DFT results

TaZrSi2 (P2_1/m, monoclinic)
functional: PET-OMat-S (machine-learned potential)
bulk modulus B: 167 GPa

BaAgI2Br (C2)
functional: WC
remark: doubtful: it relaxed to a cell whose proportions differ from the given one's by over 8%
mean atomic volume: 37.0 Å^3/atom

HgCd4SSe4 (Imm2)
functional: PET-OMAD-S (machine-learned potential)
enthalpy of formation: -0.49 eV atom⁻¹

MgSrSe2 (R-3m, rhombohedral), (0001) biaxial strain, ε = +1%
functional: hybrid DFT (HSE06)
calculated band gap: 3.07 eV

TiCo5 (Cmmm)
functional: DFT (r2SCAN)
remark: doubtful
ρ: 8.305 g/cm3
avg. NN distance rNN: 2.443 Å
unit-cell edge length a: 3.488 Å
b lattice parameter: 10.99 Å
lattice parameter c: 3.573 Å
Co-site bond length averaged over the 12 nearest neighbours: 2.521 Å

Zn2Cd2S3Te (Amm2, orthorhombic), at a pressure of 4 GPa
functional: DFT (r2SCAN)
mean atomic volume: 23.1 Å^3/atom

Al6InP7 (R3m, rhombohedral)
functional: PET-OMat-S+D3(BJ) (machine-learned potential)
elastic stiffness c44: 38.35 GPa
Voigt-Reuss-Hill Poisson ratio ν_VRH: 0.279
empirically estimated Vickers hardness: 6.566 GPa
isotropic aggregate VP: 7.119 km/s
S-wave velocity of the polycrystalline material: 3.944 km/s
elastic Debye temperature θD: 474.6 K

Ca2LaTaO6 (C2/m)
functional: DFT (PBEsol)
lowest ω_opt(Γ) (< 0 if imaginary): -38.62 cm-1
orientationally averaged electronic relative permittivity εr,∞: 4.510
mean long-wavelength refractive index: 2.124

Zn2CuMg (P6_3/mmc, hexagonal)
functional: DFT (PBEsol)
N(E) within ~0.2 eV of EF: 0.230 states/eV per atom
arithmetic mean of the Voigt and Reuss shear moduli: 38.18 GPa
Young's modulus (Voigt–Reuss–Hill average): 99.22 GPa
elastic stiffness c11: 142.2 GPa
elastic stiffness c12: 93.27 GPa
elastic stiffness c13: 36.57 GPa

PtAuAg2 (R3m)
functional: EAM (force field)
lowest ω_opt(Γ) (< 0 if imaginary): 44.00 cm-1

ordered InSb0.75As0.25 (P3m1, trigonal)
functional: DFT (r2SCAN)
enthalpy of formation: -0.25 eV atom⁻¹

ZrHf2S5Se (Cm, monoclinic)
functional: r2SCAN+D3(BJ)
average distance d_avg from S to the 3 nearest atoms: 2.548 Å

Al3NPAs (P3m1, trigonal), +2% uniaxial strain parallel to [1-100]
functional: DFT (PBEsol)
lowest ω_opt(Γ) (< 0 if imaginary): 47.24 cm-1

BaBiAsB2O7 (R3)
functional: DFT (r2SCAN)
remark: doubtful: the cell and its end members may not have kept one structure
ΔE_mix vs. R32 BaAs2B2O7 and R32 BaBi2B2O7: -4.701 meV per atom

LiNaTe (Pnma, orthorhombic)
functional: DFT (LDA)
mean atomic volume: 22.9 Å^3/atom
expt.: volume = 25.07 Å³/atom (diffraction)

NbTl2RbSe4 (I-42m, tetragonal), at a pressure of 2 GPa
functional: hybrid DFT (HSE06)
calculated band gap: 2.50 eV

In5Sb3Se3 (Pmm2, orthorhombic)
functional: GAM
enthalpy of formation: -0.20 eV atom⁻¹

Sn2S3Te (Pmn21)
functional: DFT (LDA)
N(E) within ~0.4 eV of EF: 0.228 states/eV per atom

Na2CsSb (R-3m, rhombohedral)
functional: PET-MAD-S 1.6 (machine-learned potential)
elastic stiffness c44: 7.53 GPa
Voigt-Reuss-Hill Poisson ratio ν_VRH: 0.167
isotropic aggregate VP: 2.801 km/s
S-wave velocity of the polycrystalline material: 1.770 km/s
elastic Debye temperature θD: 173.6 K

AlGaB2As4 (Amm2, orthorhombic)
functional: DFT (PBEsol)
remark: doubtful
static dielectric constant κ: 13.7

TeSe3O8 (Ama2), -2% uniaxial strain along [010]
functional: SCAN+rVV10
calculated direct band gap: 3.655 eV

ZnK2Se2 (Ibam, orthorhombic)
functional: AM05
calculated band gap: 2.25 eV
expt.: band gap = 3.4 eV (powder, diffuse reflectance)

CsNaH2 (R3m)
functional: mBEEF
remark: doubtful
harmonic mean of the directional hole effective masses: 1.107 mₑ

V2TiZrO8 (P1, triclinic)
functional: DFT (PBEsol)
enthalpy of formation: -2.81 eV atom⁻¹